crystal & symmetry & system & theory & remark & result & experiment \\
\hline
HfZr$_{3}$O$_{8}$ & P$\bar{4}$m2, no. 115 & (001) plane strained biaxially by +1.5% & PBEsol & doubtful & hole mass (harmonic mean over directions) 1.415 m_e & - \\
Cd$_{6}$Se$_{5}$Te & Cm, no. 8 & (010) plane strained biaxially by +0.75% & MACE-MPA-0 (machine-learned potential) & - & volume 31.6 Å³ per atom & - \\
rock-salt InN & Fm-3m & +0.8% uniaxial strain along [001] & rSCAN & - & volume 12.6 Å³ per atom & unstrained InN (P63mc): volume 15.39 Å³/atom (diffraction) \\
CuGaBSe$_{4}$ & I$\bar{4}$, no. 82 & - & PBEsol+D3 & - & density of states within about 0.2 eV of the Fermi level 0.441 states/eV per atom & - \\
PbGeSSe & Pm, no. 6 & biaxially strained by +2.4% in the (001) plane, cell otherwise fixed & PBE0 & - & calculated band gap 1.92 eV & - \\
Ge2STe & P4/mmm & - & CHGNet 0.3.0 (machine-learned potential) & without LO-TO splitting & top optical phonon 66 cm⁻¹ & - \\
HfGeZr$_{2}$O$_{8}$ & P$\bar{4}$2m, no. 111 & - & PBE0@PBE & - & calculated smallest direct gap 6.604 eV & - \\
Sb$_{2}$SeTe$_{2}$ & - & atomically thin sheet, in-plane strain: +1.2%, biaxial & PBE & - & mean distance to the nearest neighbour 3.019 Å; height between the outermost atoms 7.010 Å; shortest distance from Se to its first shell of neighbours 3.050 Å; longest distance from Se to its first shell of neighbours 3.050 Å & - \\
tetragonal Ba-122 & I4/mmm, no. 139 & - & PBE & doubtful & energy of formation -0.53 eV per atom & - \\
orthorhombic lithium manganese(III) oxide & - & - & PBEsol & - & volume 9.0 Å³ per atom & volume 9.26 Å³/atom (diffraction) \\
YGa$_{2}$InN$_{4}$ & P2/m, no. 10 & - & PBEsol & without LO-TO splitting & top optical phonon 606 cm⁻¹ & - \\
KTiAsCl2 & P-6m2 & - & PBE & - & volume 28.3 Å³ per atom & - \\
HgZnS$_{2}$ & P3m1, no. 156 & (0001) plane strained biaxially by -1.2% & PBEsol & - & lattice constant a 3.901 Å; lattice constant c 6.637 Å; density 6.267 g/cm³; mean distance to the nearest neighbour 2.367 Å; shortest distance from S to its first shell of neighbours 2.305 Å; longest distance from S to its first shell of neighbours 2.515 Å & - \\
Na2MoO4 & Fd-3m & +1% uniaxial strain along [001], other dimensions held & r²SCAN & - & static permittivity 6.1 & unstrained Na2MoO4 (Fd-3m): static permittivity 4.1 (ceramic, microwave, 13.394 GHz) \\
HfTiZr2O8 & I-42m & +0.75% biaxial strain in the (001) plane & r²SCAN & without LO-TO splitting & top optical phonon 741 cm⁻¹ & - \\
Ge$_{3}$SnS$_{2}$Te$_{2}$ & P4/mmm, no. 123 & - & LDA & - & volume 23.7 Å³ per atom & - \\
PtAu & P-6m2 & +1.5% biaxial strain in the (0001) plane & PBEsol & doubtful & density of states within about 0.2 eV of the Fermi level 0.562 states/eV per atom; energy relative to the unstrained cell 7.651 meV/atom & - \\
thortveitite (scandium disilicate) & - & - & PBE & - & shortest distance from Sc to its first shell of neighbours 2.100 Å; longest distance from Sc to its first shell of neighbours 2.209 Å & - \\
SrMnO3 & C2221 & - & PBEsol & not the ground state & volume 11.6 Å³ per atom & SrMnO3 (P63/mmc): volume 11.64 Å³/atom (diffraction) \\
NbSn$_{3}$S$_{8}$ & P$\bar{6}$m2, no. 187 & lattice fixed to that of NbSn$_{3}$Se$_{8}$ & PBE & - & calculated band gap 0.00 eV & - \\
MnNiB2P2 & Pm & -2.4% biaxial strain in the (010) plane & PBEsol & - & volume 10.3 Å³ per atom & - \\
Mg2Cd3O5 & I-4m2 & at 12 GPa & r²SCAN+rVV10 & - & calculated smallest direct gap 1.036 eV & - \\
SnSiSe$_{4}$ & C2, no. 5 & - & PBEsol+D3 & - & calculated smallest direct gap 0.948 eV & - \\
In$_{3}$GaSe$_{3}$S & P3m1, no. 156 & biaxially strained by +3% in the (0001) plane, cell otherwise fixed & r²SCAN+rVV10 & - & hole mass (harmonic mean over directions) 0.192 m_e; energy relative to the unstrained cell 15.13 meV/atom; mean in-plane stress, positive in tension 2.764 GPa & - \\
Li$_{8}$HfO$_{6}$ & R$\bar{3}$, no. 148 & biaxially strained by +3.6% in the (0001) plane, cell otherwise fixed & r²SCAN & - & mean electron mass 0.63 electron masses & - \\
Cu$_{2}$AsF & P$\bar{4}$m2, no. 115 & - & PET-MAD-S 1.6 (machine-learned potential) & - & volume 15.2 Å³ per atom & - \\
cubic perovskite SrVO$_{3}$ & - & spin polarization neglected & LAK & - & volume 11.6 Å³ per atom & SrVO3 (Pm-3m): volume 11.35 Å³/atom (diffraction) \\
Cd$_{3}$SnSe$_{2}$Te$_{2}$ & Pmmm, no. 47 & lattice fixed to that of Pb$_{3}$SnSe$_{2}$Te$_{2}$ & r²SCAN & - & mean distance to the nearest neighbour 3.139 Å; mean distance from the Cd site to its 6 nearest neighbours 3.157 Å & - \\
Ca$_{2}$BiNbO$_{6}$ & I4/m, no. 87 & lattice fixed to that of Sr$_{2}$BiNbO$_{6}$ & PBEsol & - & calculated band gap 2.12 eV & - \\
cubic BTO & Pm$\bar{3}$m, no. 221 & - & LDA (VWN) & - & mean electron mass 0.55 electron masses & BaTiO3 (P4mm): electron mass 6.5 m_e (n-type) \\
ZrS$_{2}$ (zirconium(IV) sulfide) & P4$_{2}$/nmc, no. 137 & - & AM05 & - & calculated band gap 0.72 eV & ZrS2 (P-3m1): band gap 1.78 eV (single crystal, optical absorption) \\
AlBP$_{2}$ & Cmm2, no. 35 & - & PET-OMAD-S (machine-learned potential) & doubtful: it includes the strain energy of another functional's geometry & energy of formation 0.20 eV per atom & - \\